{"compound": "orthorhombic ScMoGa5Ge", "space_group": "Cmmm, orthorhombic", "method": "r2SCAN", "net magnetization [Bohr magnetons per atom]": 0.00}
{"compound": "trigonal ScInAl2O6", "space_group": "P-3m1, trigonal", "system": "(01-11) facet", "method": "r2SCAN", "remark": "may be polar", "surface energy γ [J/m2]": 2.18}
{"compound": "cubic Ba4Co3IO12", "space_group": "Im-3, cubic", "system": "ion: O, by: vacancy, directions: 3", "method": "a search for hops corrected in HSE06 (with a learned potential, which alone relaxed some or all structures)", "remark": "here with no correction for the supercell's size", "V_O diffusion barrier E_mig for transport in all three directions at the HSE06 level [eV]": 0.21}
{"compound": "rhombohedral ordered AlSb0.5As0.5", "space_group": "R3m, rhombohedral", "system": "H at an interstitial site", "method": "r²SCAN+rVV10, against HSE06's band edges", "defect donor level below the conduction band edge [eV]": 0.89, "acceptor charge transition level referenced to the VBM [eV]": 0.29, "min(ET − EV, EC − ET) for the deepest defect level [eV]": 0.29, "ΔE_form(H_i, q = +1) at the VBM [eV]": 1.54}
{"compound": "Cd(OH)Cl", "space_group": "P-3m1", "experimental value": "Cd(OH)Cl (P63mc): volume = 14.87 Å³/atom (diffraction)", "method": "HSE06+D3", "average volume per atom [Å^3/atom]": 15.3}
{"compound": "Cs2NaTaTe4", "space_group": "P42/nnm", "method": "r²SCAN+rVV10", "bulk elastic modulus [GPa]": 16}
{"compound": "beta-hexaboron monoxide", "method": "r2SCAN", "formation energy [eV per atom]": -0.75}
{"compound": "Zr2W2C3", "space_group": "C2/m", "method": "PBE0", "average volume per atom [Å^3/atom]": 13.0}
{"compound": "trigonal Li2Ti4N5", "space_group": "P-3m1, trigonal", "method": "r2SCAN", "Wulff-averaged surface energy [J/m2]": 0.59, "percentage of total facet area from the dominant form in the equilibrium morphology [%]": 67, "flatness of the crystal's equilibrium form": 4.64, "Wulff shape elongation": 1, "equilibrium morphology sphericity": 0.60, "ΔEf (5 nm particle) [eV per atom]": -1.551}
{"compound": "hexagonal KTa14Si14N35", "space_group": "P-6, hexagonal", "method": "r²SCAN+rVV10", "G [GPa]": 55, "Young's modulus of elasticity [GPa]": 137}
{"compound": "tetragonal Ag20Bi3RuF32", "space_group": "I-42m, tetragonal", "method": "r2SCAN", "remark": "the magnetic order is undecided", "maximum local magnetic moment [Bohr magnetons]": 1.94, "magnetisation μ0M [T]": 0.04, "FM stabilisation energy against the most favourable competing order [meV per magnetic atom]": 0.0}
{"compound": "orthorhombic Be11PtSe12", "space_group": "Fdd2, orthorhombic", "method": "r2SCAN", "average volume per atom [Å^3/atom]": 24.1}
{"compound": "tetragonal V5B2HSe", "space_group": "I4/mcm, tetragonal", "system": "face: (0 0 1)", "method": "r2SCAN", "Wulff-averaged surface energy [J/m2]": 2.15, "percentage of total facet area from the dominant form in the equilibrium morphology [%]": 31, "flatness of the crystal's equilibrium form": 1.42, "Wulff shape elongation": 1, "equilibrium morphology sphericity": 0.93, "ΔEf (5 nm particle) [eV per atom]": -0.481}
{"compound": "rhombohedral KSbTe2", "space_group": "R-3m, rhombohedral", "method": "r2SCAN", "density [g cm⁻³]": 4.82, "formation energy ΔEcp relative to the most competing phases [meV atom⁻¹]": -5, "cohesive energy of the solid [eV per atom]": 2.60}
{"compound": "hexagonal Mg4W3Mo2N10H2", "space_group": "P6_3/mmc, hexagonal", "method": "r²SCAN+rVV10", "net magnetization [Bohr magnetons per atom]": 0.00}
{"compound": "Ba15Sc16Ir4O45", "space_group": "C2/m", "method": "r2SCAN", "net magnetization [Bohr magnetons per atom]": 0.00}
{"compound": "ThCr2Si2-type LaIr2Si2", "method": "r2SCAN", "formation energy [eV per atom]": -1.12}
{"compound": "Zn3(OH)2Se2", "space_group": "Fdd2", "method": "r²SCAN+rVV10", "average volume per atom [Å^3/atom]": 15.0}
{"compound": "hexagonal ordered W0.5Mo0.5SeS", "space_group": "P-6m2, hexagonal", "method": "r²SCAN+rVV10", "formation energy ΔEcp relative to the most competing phases [meV atom⁻¹]": 45, "cohesive energy of the solid [eV per atom]": 5.10}
{"compound": "TaNiAl", "space_group": "Cmcm", "method": "r2SCAN", "average volume per atom [Å^3/atom]": 13.8}
{"compound": "rhombohedral Rb(HNO3)6(NO3)", "space_group": "R3, rhombohedral", "system": "no spin", "method": "r²SCAN+rVV10", "density [g cm⁻³]": 2.11, "cohesive energy of the solid [eV per atom]": 3.66}
{"compound": "MgZnSeS", "space_group": "P3m1", "method": "r2SCAN", "high-frequency dielectric constant ε∞ (r2SCAN)": 4.92}
{"compound": "tetragonal SnPBr", "space_group": "P4_1, tetragonal", "method": "HSE06", "calculated minimum direct band gap [eV]": 1.41}
{"compound": "monoclinic Zr18O4N17", "space_group": "C2/m, monoclinic", "method": "PBEsol", "bulk elastic modulus [GPa]": 199}